Relaxed structures from a DFT study of interstitial W in As2Te3 (C2/m)

They can include metastable forms and reference structures, such as a clean host or a free molecule. Learned potentials proposed many of the starting structures, and made any amorphous part.

A periodic cell (As20Te30W, charge +4), relaxed in r2SCAN+rVV10 with forces of up to 0.17 eV/Å left:
51
Lattice="-0.8559 0 9.9521 7.3066 -10.0542 0.0239 7.3066 10.0542 0.0239" pbc="T T T"
Te 5.609 6.025 0.186
Te 5.316 1.958 0.339
Te 5.404 -5.988 0.418
Te 5.412 -2.109 0.383
Te 12.773 0.196 0.369
As 10.481 -3.846 1.217
As 2.843 -2.219 1.409
As 10.13 0.228 1.366
As 2.758 1.73 1.424
As 10.135 4.031 1.431
Te 7.532 -0.007 2.659
Te 7.408 3.988 2.677
Te 7.554 7.897 2.709
Te 7.679 -4.029 2.869
Te 7.511 -8.265 3.029
Te 11.571 -1.523 3.35
Te 3.746 -0.097 3.318
Te 3.615 -4.085 3.378
Te 10.862 2.068 3.465
Te 3.648 3.853 3.529
W 10.223 -3.6 3.832
As 8.337 1.999 4.204
As 1.286 -0.288 4.29
As 8.435 5.897 4.256
As 8.221 -2.032 4.378
As 8.65 -6.609 4.768
As 4.973 1.915 5.611
As 5.234 -2.011 5.727
As 4.939 6.14 5.676
As 5.399 -5.979 5.787
As 12.608 0.165 5.784
Te 9.809 -3.855 6.607
Te 2.752 -2.071 6.609
Te 10.182 4.05 6.555
Te 10.139 0.089 6.684
Te 2.491 1.919 6.682
Te 6.048 4.035 6.916
Te 6.225 8.07 7.043
Te 6.133 0.032 7.203
Te 6.272 -3.952 7.289
Te 6.319 -7.906 7.399
As 3.617 -4.11 8.536
As 11.012 -1.715 8.577
As 3.576 -0.253 8.638
As 10.925 2.141 8.572
As 3.595 3.925 8.658
Te 0.977 -0.144 9.631
Te 8.333 2.093 9.554
Te 8.362 5.957 9.613
Te 8.48 -1.913 9.652
Te 8.406 -5.85 9.895

A periodic cell (As20Te30W, charge +2), relaxed in r2SCAN+rVV10 with forces of up to 0.12 eV/Å left:
51
Lattice="-0.8559 0 9.9521 7.3066 -10.0542 0.0239 7.3066 10.0542 0.0239" pbc="T T T"
Te 5.387 -2.031 0.219
Te 5.357 -5.976 0.323
Te 5.355 1.913 0.333
Te 12.872 0.102 0.626
Te 5.561 5.887 0.596
W 11.044 -2.031 0.78
As 2.797 1.949 1.339
As 2.833 -2.031 1.436
As 10.111 4.048 1.364
As 9.908 -4.222 1.493
As 9.909 0.157 1.495
Te 7.651 8.021 2.863
Te 7.567 -7.994 2.976
Te 7.697 -3.94 3.007
Te 7.699 -0.117 3.011
Te 7.571 3.936 2.976
Te 11.121 1.819 3.247
Te 3.806 4.176 3.222
Te 3.763 -4.084 3.278
Te 3.758 0.035 3.281
Te 11.432 -2.028 3.554
As 1.342 -0.001 4.336
As 8.661 5.988 4.372
As 8.739 -6.103 4.49
As 8.924 -2.028 4.501
As 8.747 2.046 4.49
As 5.157 -6.123 5.621
As 5.082 -2.023 5.611
As 5.174 2.056 5.627
As 12.531 -0.004 5.678
As 5.227 5.99 5.656
Te 2.609 -2.027 6.543
Te 2.721 2.091 6.483
Te 10.01 3.904 6.506
Te 10.029 -4.014 6.764
Te 10.025 -0.05 6.758
Te 6.159 -4.055 7.044
Te 6.34 8.019 7.048
Te 6.175 -0.011 7.053
Te 6.237 -8.023 7.245
Te 6.246 3.961 7.25
As 11.013 -2.029 8.35
As 3.532 -4.011 8.536
As 3.537 -0.045 8.549
As 11.03 1.945 8.696
As 3.714 4.034 8.657
Te 8.068 -2.048 9.136
Te 8.318 -5.985 9.592
Te 1.004 0.002 9.609
Te 8.327 1.924 9.599
Te 8.31 5.993 9.643

A periodic cell (As20Te30W, charge +2, net moment 2 μB), relaxed in r2SCAN+rVV10:
51
Lattice="-0.8559 0 9.9521 7.3066 -10.0542 0.0239 7.3066 10.0542 0.0239" pbc="T T T"
Te 5.383 -5.988 0.333
Te 5.306 -2.033 0.266
Te 5.388 1.924 0.334
Te 12.828 0.035 0.521
Te 5.523 5.963 0.491
W 10.907 -2.03 0.8
As 2.785 -2.032 1.384
As 2.858 1.901 1.366
As 10.158 4.09 1.385
As 9.966 -4.331 1.505
As 9.965 0.27 1.507
Te 7.503 -8.075 2.834
Te 7.499 4.016 2.832
Te 7.518 8.024 2.811
Te 7.645 -3.984 2.907
Te 7.642 -0.087 2.899
Te 3.694 -4.049 3.287
Te 3.696 -0.016 3.291
Te 10.967 1.939 3.385
Te 3.668 4.052 3.359
Te 11.325 -2.026 3.529
As 1.251 -0.03 4.25
As 8.558 6.021 4.273
As 8.557 -6.178 4.391
As 8.784 -2.034 4.371
As 8.547 2.11 4.381
As 5.332 -6.089 5.745
As 5.228 -2.029 5.671
As 12.662 -0.021 5.748
As 5.325 2.024 5.735
As 5.352 6.018 5.722
Te 2.722 -2.031 6.508
Te 2.829 2.088 6.493
Te 10.14 3.907 6.514
Te 10.168 -3.975 6.716
Te 10.17 -0.082 6.719
Te 6.553 8.024 7.021
Te 6.271 -4.002 7.169
Te 6.271 -0.056 7.162
Te 6.325 -8.042 7.301
Te 6.324 3.976 7.289
As 11.05 -2.029 8.417
As 3.548 -4.037 8.51
As 3.55 -0.026 8.513
As 10.99 1.972 8.645
As 3.688 4.017 8.618
Te 8.346 -6.046 9.585
Te 7.755 -2.028 9.595
Te 1.011 0.006 9.587
Te 8.338 1.982 9.583
Te 8.316 5.989 9.604

A periodic cell (As20Te30W), relaxed in r2SCAN+rVV10 with forces of up to 0.12 eV/Å left:
51
Lattice="-0.8559 0 9.9521 7.3066 -10.0542 0.0239 7.3066 10.0542 0.0239" pbc="T T T"
Te 5.441 -6.061 0.336
Te 12.774 0.042 0.346
Te 5.529 -1.966 0.394
Te 5.407 2.023 0.377
Te 5.184 6.021 0.505
As 9.933 -4.049 1.146
As 10.208 4.004 1.303
As 2.991 -2.113 1.445
As 2.866 1.805 1.424
As 10.316 0.036 1.617
Te 7.553 8.057 2.643
Te 7.502 4.033 2.717
Te 7.572 -8.056 2.759
Te 6.961 -3.726 2.756
Te 7.561 0.107 2.82
Te 11.344 -1.955 3.377
Te 3.719 0.032 3.37
Te 11.062 2.054 3.443
Te 3.611 -4.022 3.515
W 9.467 -3.898 3.601
Te 3.94 3.962 3.652
As 1.206 -0.034 4.186
As 8.396 6.061 4.215
As 8.551 2.112 4.274
As 8.697 -6.174 4.408
As 7.884 -2.019 4.446
As 12.316 -0.219 5.479
As 5.611 -6.097 5.817
As 5.17 2.134 5.789
As 5.29 5.977 5.788
As 5.294 -2.005 5.853
Te 10.014 -3.941 6.397
Te 10.359 4.055 6.549
Te 2.773 -1.985 6.679
Te 9.968 -0.027 6.676
Te 2.722 1.967 6.746
Te 6.341 -8.196 7.226
Te 6.216 8.114 7.16
Te 6.417 -3.992 7.314
Te 6.259 0.026 7.3
Te 6.216 4.038 7.353
As 10.947 1.976 8.438
As 3.605 -0.056 8.524
As 3.778 -4.066 8.59
As 10.938 -1.886 8.629
As 3.511 3.893 8.671
Te 8.212 -6.135 9.552
Te 8.326 -1.904 9.65
Te 8.408 2.016 9.613
Te 8.495 6.041 9.618
Te 1.084 -0.055 9.661

A periodic cell (As20Te30W, net moment 2 μB), relaxed in r2SCAN+rVV10:
51
Lattice="-0.8559 0 9.9521 7.3066 -10.0542 0.0239 7.3066 10.0542 0.0239" pbc="T T T"
Te 5.441 -6.061 0.355
Te 5.51 -1.996 0.37
Te 12.796 0.078 0.38
Te 5.412 1.979 0.376
Te 5.252 6.027 0.462
As 10.005 -3.96 1.115
As 10.209 4.034 1.347
As 2.932 -2.086 1.437
As 2.885 1.865 1.493
As 10.31 0.092 1.595
Te 7.457 4.006 2.621
Te 7.553 8.088 2.564
Te 7.535 0.08 2.717
Te 7.568 -7.986 2.828
Te 6.942 -3.912 2.769
Te 11.424 -1.985 3.448
Te 3.7 -0.017 3.388
Te 3.531 -4.029 3.501
Te 10.985 2.027 3.452
W 9.503 -3.893 3.607
Te 3.931 3.902 3.573
As 8.315 6.045 4.141
As 1.175 -0.032 4.176
As 8.448 2.08 4.21
As 7.895 -2.069 4.334
As 8.781 -6.199 4.516
As 12.453 -0.181 5.589
As 5.525 -6.053 5.799
As 5.358 -2 5.837
As 5.128 2.081 5.815
As 5.281 5.996 5.763
Te 10.016 -3.938 6.415
Te 10.296 4.033 6.543
Te 2.818 -2.008 6.665
Te 10.055 -0.027 6.667
Te 2.666 1.94 6.769
Te 6.346 -8.127 7.234
Te 6.225 8.046 7.205
Te 6.423 -4.008 7.304
Te 6.298 0.023 7.317
Te 6.191 4.003 7.328
As 10.965 2.038 8.479
As 3.751 -4 8.587
As 10.927 -1.807 8.634
As 3.57 -0.082 8.557
As 3.566 3.882 8.681
Te 8.319 -1.869 9.584
Te 8.453 2.009 9.647
Te 8.466 6.026 9.602
Te 8.291 -6.073 9.691
Te 1.064 -0.035 9.663

A periodic cell (As20Te30W, charge -2), relaxed in r2SCAN+rVV10 with forces of up to 0.11 eV/Å left:
51
Lattice="-0.8559 0 9.9521 7.3066 -10.0542 0.0239 7.3066 10.0542 0.0239" pbc="T T T"
Te 5.351 -6.135 0.287
Te 5.518 -1.957 0.383
Te 5.528 1.988 0.377
Te 12.193 0.01 0.514
Te 4.959 6.136 0.577
As 2.943 1.923 1.305
W 8.027 -2.202 1.351
As 2.722 -1.917 1.415
As 9.443 -4.304 1.563
As 9.321 -0.022 1.573
As 10.221 4.094 1.557
Te 6.831 -4.42 2.534
Te 7.615 8.142 2.748
Te 7.716 -7.96 3.005
Te 7.622 4.025 2.97
Te 3.769 0.029 3.257
Te 3.672 -3.943 3.373
Te 11.261 2.124 3.403
Te 11.674 -1.787 3.536
Te 7.345 -0.499 3.486
Te 4.162 4.03 3.494
As 9.108 -2.445 3.76
As 1.406 0.033 4.378
As 8.507 6.116 4.38
As 9.007 -6.199 4.61
As 8.982 2.235 4.672
As 5.197 2.4 5.439
As 5.086 -6.177 5.524
As 5.273 6.3 5.576
As 12.547 -0.012 5.733
As 5.283 -2.057 5.757
Te 2.676 2.109 6.401
Te 9.989 0.007 6.503
Te 9.831 4.043 6.508
Te 10.111 -3.972 6.615
Te 2.806 -1.984 6.592
Te 6.24 -4.178 7.099
Te 6.257 0.059 7.146
Te 6.295 4.14 7.136
Te 6.184 -7.918 7.211
Te 6.345 8.141 7.191
As 3.652 -4.078 8.643
As 3.915 0.022 8.563
As 10.539 1.816 8.613
As 3.581 4.284 8.572
As 10.855 -2.014 8.772
Te 8.075 -2.088 8.874
Te 8.279 -6.041 9.476
Te 1.091 0.089 9.599
Te 8.019 1.959 9.64
Te 8.389 6.043 9.649

A periodic cell (As20Te30W, charge -3, net moment 1 μB), relaxed in r2SCAN+rVV10 with forces of up to 0.12 eV/Å left:
51
Lattice="-0.8559 0 9.9521 7.3066 -10.0542 0.0239 7.3066 10.0542 0.0239" pbc="T T T"
W 7.709 -3.998 0.442
Te 5.639 -2.002 0.408
Te 12.672 -0.044 0.433
Te 5.373 2.122 0.381
Te 4.949 6.024 0.463
Te 5.77 -6.09 0.586
As 3.056 -2.195 1.303
As 10.123 0.177 1.402
As 2.842 1.847 1.423
As 10.422 4.158 1.401
As 9.652 -4.13 1.814
Te 7.492 4.103 2.555
Te 7.489 7.954 2.616
Te 7.404 0.204 2.655
Te 7.489 -8.232 2.841
Te 7.059 -3.796 3.152
Te 3.624 -4.008 3.417
Te 10.774 -1.965 3.449
Te 10.914 2.095 3.424
Te 3.721 -0.116 3.455
Te 3.637 3.949 3.546
As 1.208 -0.227 4.197
As 8.414 2.164 4.161
As 8.363 6 4.155
As 8.297 -1.694 4.262
As 8.536 -6.527 4.527
As 4.904 2.226 5.366
As 12.461 -0.257 5.602
As 5.105 6.06 5.645
As 5.631 -6.288 5.822
As 5.665 -1.719 5.913
Te 3.123 -2.007 6.571
Te 10.053 0.071 6.636
Te 2.557 1.91 6.604
Te 10.447 4.048 6.566
Te 9.901 -3.978 6.659
Te 6.127 4.029 6.951
Te 6.235 7.94 7.122
Te 6.355 -8.369 7.178
Te 6.382 0.356 7.195
Te 6.517 -4.004 7.533
As 3.825 -3.946 8.319
As 3.789 0.218 8.502
As 11.047 1.852 8.533
As 10.688 -2.148 8.642
As 3.406 4.146 8.59
Te 8.117 -6.284 9.515
Te 8.102 -1.752 9.486
Te 8.528 6.013 9.511
Te 1.2 -0.054 9.575
Te 8.481 2.129 9.563

A periodic cell (As20Te30W, charge -1, net moment 1 μB), relaxed in r2SCAN+rVV10 with forces of up to 0.11 eV/Å left:
51
Lattice="-0.8559 0 9.9521 7.3066 -10.0542 0.0239 7.3066 10.0542 0.0239" pbc="T T T"
Te 5.37 -6.119 0.307
Te 5.515 -1.959 0.371
Te 5.499 2.013 0.368
Te 12.262 0.019 0.491
Te 4.97 6.128 0.561
W 8.016 -2.198 1.342
As 2.912 1.907 1.278
As 2.697 -1.908 1.393
As 9.421 -4.327 1.571
As 9.417 -0.031 1.587
As 10.232 4.118 1.566
Te 6.855 -4.399 2.542
Te 7.601 8.141 2.734
Te 7.707 -7.955 3.008
Te 7.637 4.04 2.976
Te 3.748 0.033 3.231
Te 3.667 -3.923 3.379
Te 7.363 -0.404 3.398
Te 11.244 2.114 3.422
Te 11.672 -1.814 3.515
Te 4.201 4.006 3.517
As 9.082 -2.386 3.773
As 1.385 0.037 4.366
As 8.535 6.134 4.398
As 9.041 -6.205 4.607
As 8.949 2.28 4.668
As 5.047 -6.186 5.496
As 5.201 2.381 5.472
As 5.23 6.26 5.598
As 12.539 -0.024 5.72
As 5.311 -2.067 5.763
Te 2.666 2.094 6.402
Te 10.012 -0.01 6.531
Te 9.812 4.052 6.498
Te 10.083 -3.966 6.598
Te 2.83 -1.975 6.58
Te 6.222 -4.185 7.085
Te 6.156 -7.911 7.198
Te 6.325 0.022 7.222
Te 6.269 4.134 7.172
Te 6.294 8.123 7.233
As 3.952 0.028 8.547
As 3.66 -4.085 8.649
As 10.537 1.813 8.63
As 3.549 4.289 8.579
As 10.889 -1.991 8.748
Te 8.086 -2.134 8.882
Te 8.246 -6.043 9.471
Te 1.1 0.074 9.555
Te 8.39 6.025 9.648
Te 8.012 1.93 9.696

A periodic cell (As20Te30W, charge -1, net moment 3 μB), relaxed in r2SCAN+rVV10 with forces of up to 0.11 eV/Å left:
51
Lattice="-0.8559 0 9.9521 7.3066 -10.0542 0.0239 7.3066 10.0542 0.0239" pbc="T T T"
Te 5.447 -6.081 0.279
Te 5.441 -1.908 0.271
Te 5.385 2.018 0.311
Te 12.8 0.052 0.414
Te 5.169 5.995 0.489
As 9.899 -3.992 1.121
As 2.905 -2.061 1.349
As 10.241 4.008 1.404
As 10.358 0.054 1.653
As 2.981 2.035 1.676
Te 6.935 -3.871 2.604
Te 7.582 8.076 2.684
Te 7.642 3.925 2.815
Te 7.598 0.071 2.857
Te 7.579 -7.995 2.973
Te 4.101 4.038 3.342
Te 3.669 -4.027 3.441
Te 3.777 -0.004 3.379
Te 11.318 -2.055 3.456
Te 11.148 2.004 3.453
W 9.447 -4.07 3.635
As 8.471 6.043 4.233
As 1.278 -0.062 4.273
As 7.85 -2.18 4.352
As 8.665 1.972 4.405
As 8.391 -6.127 4.759
As 12.413 -0.157 5.634
As 4.988 2.165 5.582
As 5.928 -6.01 5.685
As 5.336 -2.01 5.829
As 5.321 6.04 5.779
Te 10.025 -3.94 6.395
Te 10.272 4.033 6.535
Te 2.764 -2.014 6.624
Te 2.525 2.047 6.589
Te 9.977 -0.051 6.654
Te 6.352 -8.184 7.183
Te 6.225 0.092 7.168
Te 6.157 3.956 7.21
Te 6.235 8.069 7.234
Te 6.473 -3.984 7.331
As 10.807 2.121 8.342
As 3.693 -4.091 8.503
As 3.463 -0.038 8.514
As 3.512 3.915 8.618
As 10.954 -1.841 8.778
Te 8.325 -1.847 9.639
Te 8.444 5.981 9.643
Te 8.259 -6.119 9.659
Te 1.014 -0.021 9.679
Te 8.408 1.977 9.714

A periodic cell (As20Te30W, charge +1, net moment 1 μB), relaxed in r2SCAN+rVV10 with forces of up to 0.13 eV/Å left:
51
Lattice="-0.8559 0 9.9521 7.3066 -10.0542 0.0239 7.3066 10.0542 0.0239" pbc="T T T"
Te 5.423 -6.058 0.352
Te 5.426 -2.007 0.402
Te 12.745 0.062 0.38
Te 5.404 1.973 0.379
Te 5.336 6.024 0.397
As 10.098 -3.959 1.082
As 2.893 -2.073 1.43
As 10.202 4.021 1.397
As 10.254 0.056 1.541
As 2.863 1.89 1.484
Te 7.474 8.035 2.646
Te 7.034 -3.866 2.664
Te 7.502 0.057 2.733
Te 7.466 4.014 2.679
Te 7.542 -7.976 2.808
Te 3.58 -4.024 3.45
Te 3.635 -0.007 3.387
Te 10.966 1.999 3.441
Te 11.284 -1.925 3.461
W 9.542 -3.912 3.557
Te 3.93 3.904 3.561
As 1.11 -0.028 4.182
As 8.449 2.05 4.223
As 8.377 6.039 4.197
As 7.854 -2.09 4.351
As 8.781 -6.202 4.503
As 5.466 -6.057 5.785
As 5.282 -1.996 5.824
As 12.648 -0.039 5.761
As 5.212 2.041 5.805
As 5.355 6.01 5.799
Te 10.082 -3.956 6.373
Te 10.263 4.028 6.549
Te 10.156 -0.025 6.637
Te 2.77 -2.015 6.657
Te 2.751 1.945 6.73
Te 6.359 -8.075 7.306
Te 6.37 -4.003 7.257
Te 6.29 -0.019 7.327
Te 6.255 4.002 7.316
Te 6.28 8.043 7.304
As 3.528 -0.064 8.54
As 10.891 2.045 8.524
As 3.693 -4.021 8.587
As 10.947 -1.831 8.601
As 3.613 3.877 8.651
Te 8.345 -1.898 9.566
Te 1.038 -0.023 9.644
Te 8.4 2.021 9.634
Te 8.444 6.005 9.632
Te 8.342 -6.048 9.656

A periodic cell (As20Te30W, charge +3, net moment 1 μB), relaxed in r2SCAN+rVV10 with forces of up to 0.12 eV/Å left:
51
Lattice="-0.8559 0 9.9521 7.3066 -10.0542 0.0239 7.3066 10.0542 0.0239" pbc="T T T"
Te 5.566 6.043 0.207
Te 5.395 -5.981 0.396
Te 5.394 -2.081 0.356
Te 12.766 0.146 0.366
Te 5.298 1.967 0.379
As 10.428 -3.858 1.177
As 2.85 -2.146 1.408
As 10.168 0.205 1.372
As 2.735 1.802 1.422
As 10.15 4.037 1.441
Te 7.507 -0.057 2.625
Te 7.417 3.988 2.737
Te 7.577 7.902 2.725
Te 7.611 -4.181 2.949
Te 7.44 -8.245 2.951
Te 3.687 -0.054 3.326
Te 3.636 -4.062 3.378
Te 11.683 -1.537 3.4
Te 10.864 2.044 3.452
Te 3.617 3.865 3.531
W 10.216 -3.525 3.769
As 8.342 1.943 4.181
As 1.236 -0.226 4.283
As 8.479 5.899 4.288
As 8.21 -2.086 4.384
As 8.519 -6.479 4.612
As 5.017 6.06 5.602
As 5.251 -1.993 5.738
As 5.063 1.954 5.703
As 5.351 -5.989 5.798
As 12.645 0.145 5.804
Te 9.9 -3.883 6.544
Te 2.767 -2.028 6.591
Te 10.14 4.032 6.572
Te 10.147 0.077 6.661
Te 2.566 1.976 6.699
Te 6.227 8.049 7.036
Te 6.161 0.024 7.232
Te 6.13 3.885 7.166
Te 6.267 -3.955 7.27
Te 6.322 -7.881 7.418
As 3.597 -4.065 8.535
As 11.021 -1.755 8.529
As 3.539 -0.182 8.61
As 10.92 2.116 8.576
As 3.622 3.89 8.641
Te 8.477 -1.906 9.615
Te 0.966 -0.12 9.619
Te 8.34 2.06 9.606
Te 8.351 5.981 9.624
Te 8.371 -5.87 9.846

A periodic cell (As20Te30W, charge +3, net moment 3 μB), relaxed in r2SCAN+rVV10:
51
Lattice="-0.8559 0 9.9521 7.3066 -10.0542 0.0239 7.3066 10.0542 0.0239" pbc="T T T"
Te 5.353 -2.032 0.248
Te 5.385 -5.963 0.376
Te 5.391 1.9 0.375
Te 12.913 0.024 0.534
Te 5.606 5.969 0.508
W 11.058 -2.031 0.808
As 2.836 -2.03 1.426
As 2.834 1.889 1.37
As 10.136 4.105 1.391
As 10.008 -4.301 1.519
As 10.008 0.238 1.522
Te 7.449 -8.098 2.772
Te 7.45 4.039 2.774
Te 7.512 8.021 2.78
Te 7.642 -3.944 2.893
Te 7.643 -0.124 2.887
Te 3.65 -4.058 3.325
Te 3.651 -0.004 3.332
Te 10.964 1.912 3.404
Te 3.657 4.082 3.385
Te 11.336 -2.031 3.542
As 1.17 -0.026 4.241
As 8.498 -6.175 4.32
As 8.499 2.111 4.316
As 8.483 6.019 4.269
As 8.809 -2.031 4.407
As 5.194 -2.029 5.638
As 5.334 -6.1 5.719
As 5.334 2.037 5.71
As 12.698 -0.003 5.835
As 5.391 5.998 5.807
Te 2.837 2.108 6.487
Te 10.14 3.883 6.506
Te 10.152 -4.077 6.641
Te 2.722 -2.03 6.566
Te 10.148 0.018 6.641
Te 6.262 -4.018 7.12
Te 6.262 -0.039 7.117
Te 6.359 -8.009 7.322
Te 6.362 3.945 7.313
Te 6.196 8.023 7.402
As 10.741 -2.029 8.237
As 3.564 -4.009 8.485
As 3.571 -0.051 8.488
As 11.046 2.024 8.745
As 3.738 3.96 8.713
Te 7.995 -2.03 9.307
Te 8.387 -6.017 9.596
Te 1.06 0.003 9.563
Te 8.389 1.952 9.593
Te 8.36 5.992 9.588

A periodic cell (As20Te30W, charge +6), relaxed in r2SCAN+rVV10 with forces of up to 0.27 eV/Å left:
51
Lattice="-0.8559 0 9.9521 7.3066 -10.0542 0.0239 7.3066 10.0542 0.0239" pbc="T T T"
Te 5.44 -6.083 0.305
Te 12.649 -0.037 0.338
Te 5.433 2.103 0.3
Te 5.332 6.112 0.307
Te 5.384 -1.992 0.376
As 10.019 -4.053 1.208
As 10.024 0.071 1.216
As 2.866 1.956 1.303
As 10.183 4.122 1.342
As 3.026 -1.997 1.591
Te 7.51 -3.97 2.77
Te 7.504 -0.004 2.771
Te 7.712 -7.92 2.984
Te 7.716 3.946 2.988
Te 10.874 -1.993 3.189
Te 3.897 4.094 3.35
Te 7.313 8.089 3.318
Te 3.967 -4.064 3.368
Te 3.96 0.086 3.37
Te 11.198 1.974 3.384
As 8.643 -5.831 4.305
As 8.455 -1.986 4.328
As 8.635 1.852 4.314
As 1.685 0.429 4.625
As 8.997 5.651 4.655
W 5.494 8.068 4.963
As 4.625 5.67 5.434
As 11.918 0.403 5.466
As 5.254 -5.895 5.627
As 5.241 1.917 5.631
As 5.171 -1.986 5.669
Te 2.709 2.052 6.552
Te 10.023 4.019 6.57
Te 9.662 -3.999 6.666
Te 2.715 -1.991 6.673
Te 9.642 0.025 6.667
Te 6.155 -8.07 6.933
Te 6.154 4.085 6.941
Te 6.182 -3.97 7.216
Te 6.184 -0.006 7.218
Te 6.463 8.059 7.318
As 10.883 -1.992 8.442
As 3.566 -3.959 8.555
As 3.562 -0.021 8.56
As 10.972 1.988 8.706
As 3.667 4.086 8.662
Te 8.347 -1.99 9.508
Te 8.364 -6.128 9.569
Te 8.365 2.141 9.584
Te 1.055 0 9.693
Te 8.363 6.064 9.721

A periodic cell (As20Te30W, charge +5, net moment 1 μB), relaxed in r2SCAN+rVV10 with forces of up to 0.13 eV/Å left:
51
Lattice="-0.8559 0 9.9521 7.3066 -10.0542 0.0239 7.3066 10.0542 0.0239" pbc="T T T"
W 7.642 -3.827 0.149
Te 5.561 -5.903 0.304
Te 5.346 -2.221 0.31
Te 5.514 1.977 0.348
Te 12.764 0.109 0.37
Te 5.171 6.053 0.406
As 2.619 -2.126 1.418
As 10.247 0.237 1.476
As 3.04 1.723 1.465
As 10.263 4.176 1.476
As 9.832 -4.251 1.567
Te 7.493 0.132 2.648
Te 7.567 4.037 2.708
Te 7.491 8 2.729
Te 7.636 -8.086 2.942
Te 7.269 -3.992 2.858
Te 10.819 -2.094 3.328
Te 3.773 -0.101 3.312
Te 3.61 -3.987 3.407
Te 11.007 2.029 3.37
Te 4.004 3.86 3.621
As 8.381 -1.875 4.143
As 8.488 2.042 4.249
As 1.286 -0.09 4.275
As 8.433 6.009 4.299
As 8.816 -6.398 4.625
As 4.953 2.203 5.518
As 5.141 6.093 5.621
As 12.662 -0.022 5.72
As 5.215 -6.079 5.77
As 5.399 -1.981 5.886
Te 2.482 1.996 6.483
Te 10.028 3.958 6.539
Te 10.044 -3.929 6.647
Te 2.864 -1.976 6.555
Te 10.193 0.024 6.584
Te 6.05 4.033 7.136
Te 6.278 -8.054 7.217
Te 6.319 -4.077 7.301
Te 6.201 8.057 7.313
Te 6.499 -0.135 7.453
As 3.381 -4.036 8.402
As 10.857 1.907 8.475
As 3.554 4.277 8.495
As 11.067 -1.948 8.612
As 3.897 -0.052 8.691
Te 8.083 -1.678 9.405
Te 8.173 -6.082 9.604
Te 1.202 -0.004 9.594
Te 8.398 2.071 9.637
Te 8.26 5.969 9.604

A periodic cell (As20Te30W, charge +4), relaxed in r2SCAN+rVV10 with forces of up to 0.20 eV/Å left:
51
Lattice="-0.8559 0 9.9521 7.3066 -10.0542 0.0239 7.3066 10.0542 0.0239" pbc="T T T"
Te 5.383 -2.012 0.315
Te 5.402 6.047 0.34
Te 12.713 -0.014 0.355
Te 5.403 -5.87 0.451
Te 5.405 1.846 0.453
As 2.783 -2.009 1.336
As 10.265 -4.288 1.377
As 10.268 0.269 1.374
As 2.79 1.845 1.38
As 10.095 4.183 1.402
W 9.027 -2.01 2.052
Te 7.332 -8.101 2.494
Te 7.331 4.079 2.495
Te 7.365 8.042 2.531
Te 7.326 -3.853 2.977
Te 7.322 -0.167 2.968
Te 3.483 4.047 3.347
Te 3.426 -4.052 3.412
Te 3.426 0.03 3.413
Te 10.793 1.98 3.37
Te 11.183 -2.007 3.589
As 8.269 2.091 4.045
As 8.266 -6.117 4.051
As 0.897 -0.008 4.071
As 8.205 6.04 4.096
As 9.219 -2.011 5.305
As 5.356 -6.04 5.749
As 5.43 -2.009 5.722
As 12.629 0.034 5.844
As 5.365 2.022 5.751
As 5.327 6.003 5.819
Te 2.903 -2.011 6.503
Te 2.884 2.055 6.572
Te 10.183 3.981 6.598
Te 10.084 -4.122 6.669
Te 10.078 0.102 6.675
Te 6.351 -4.032 7.232
Te 6.351 0.009 7.237
Te 6.295 -8.034 7.31
Te 6.295 4.016 7.314
Te 6.329 8.045 7.27
As 3.627 -3.925 8.492
As 3.627 -0.102 8.491
As 10.901 -2.011 8.617
As 10.98 2.31 8.697
As 3.671 3.723 8.678
Te 8.183 -2.014 9.381
Te 1.057 -0.039 9.503
Te 8.361 6.068 9.526
Te 8.365 -6.045 9.592
Te 8.367 2.023 9.585

A periodic cell (As20Te30W, charge +2), relaxed in r2SCAN+rVV10 with forces of up to 0.12 eV/Å left:
51
Lattice="-0.8559 0 9.9521 7.3066 -10.0542 0.0239 7.3066 10.0542 0.0239" pbc="T T T"
Te 12.887 0.05 0.274
Te 5.506 5.996 0.261
Te 5.293 -5.92 0.417
Te 5.35 -1.994 0.36
Te 5.262 1.916 0.41
As 2.672 1.978 1.312
As 10.002 4.07 1.31
As 10.473 -4.237 1.457
As 2.844 -2.002 1.487
As 10.561 0.228 1.465
W 9.634 -1.99 2.336
Te 7.387 8.06 2.434
Te 7.282 -7.991 2.609
Te 7.3 3.978 2.57
Te 7.463 -3.882 2.681
Te 7.478 -0.121 2.865
Te 3.399 -4.061 3.432
Te 3.376 0.049 3.435
Te 3.57 4.037 3.429
Te 10.918 2.026 3.462
Te 11.736 -2.15 3.772
As 8.324 -5.975 4.104
As 0.859 0.031 4.088
As 8.371 2.071 4.146
As 8.185 6.008 4.084
As 8.545 -1.877 4.614
As 12.367 -0.115 5.578
As 5.235 -1.991 5.743
As 5.467 -6.002 5.817
As 5.427 2 5.836
As 5.292 5.893 5.809
Te 9.903 -0.131 6.471
Te 2.903 2.035 6.529
Te 10.076 -4.063 6.604
Te 2.724 -2.009 6.589
Te 10.241 3.993 6.565
Te 6.153 8.051 7.142
Te 6.272 -3.923 7.253
Te 6.269 -0.067 7.302
Te 6.449 -7.805 7.522
Te 6.325 3.869 7.544
As 10.673 -2.073 8.404
As 3.542 -3.94 8.494
As 3.53 -0.055 8.528
As 11.169 2.224 8.625
As 3.646 3.868 8.586
Te 8.137 -2.058 9.566
Te 0.98 -0.015 9.573
Te 8.308 6.061 9.577
Te 8.239 -5.912 9.653
Te 8.369 1.856 9.701
